First-principles data

compound & space group & measured & theory & volume [Å³ per atom] \\
\hline
ScCoBi & F$\bar{4}$3m & - & DFT-r2SCAN & 20.3 \\
PuPd$_{6}$Hg & P4/mmm & - & DFT-r2SCAN & 16.8 \\
La$_{2}$MgIr$_{2}$ & Immm & - & DFT-r2SCAN & 23.0 \\
Gd$_{4}$ReBr$_{4}$ & P4/ncc & - & r²SCAN+rVV10 & 29.3 \\
Hf$_{6}$PdSn & Pm$\bar{3}$ & - & DFT-r2SCAN & 20.7 \\
CdFePa2O8 & I-4 & - & DFT-r2SCAN & 12.8 \\
Pt$_{2}$In$_{2}$Ga & Immm & - & DFT-r2SCAN & 18.7 \\
CsCl-type LuMg & - & volume 25.33 Å³/atom (diffraction) & DFT-r2SCAN & 25.7 \\
GdAu$_{2}$In & Fm$\bar{3}$m & volume 20.89 Å³/atom (diffraction) & DFT-r2SCAN & 21.4 \\
Y$_{2}$CoIr$_{4}$Si$_{3}$ & P$\bar{4}$m2 & - & DFT-r2SCAN & 16.5 \\
MnCr$_{3}$Te$_{8}$ & R$\bar{3}$m & - & r²SCAN+rVV10 & 26.7 \\
Na2Np2O7 & P21/c & - & DFT-r2SCAN & 14.4 \\
CrNi$_{2}$ & C2/m & - & DFT-r2SCAN & 11.2 \\
Cs$_{2}$LiScSb$_{2}$ & Ibam & - & r²SCAN+rVV10 & 36.5 \\
Cr$_{2}$S$_{3}$ & P$\bar{1}$ & - & DFT-r2SCAN & 17.1 \\
C$_{10}$H$_{10}$FNO$_{3}$S & P$\bar{1}$ & - & r²SCAN+rVV10 & 9.7 \\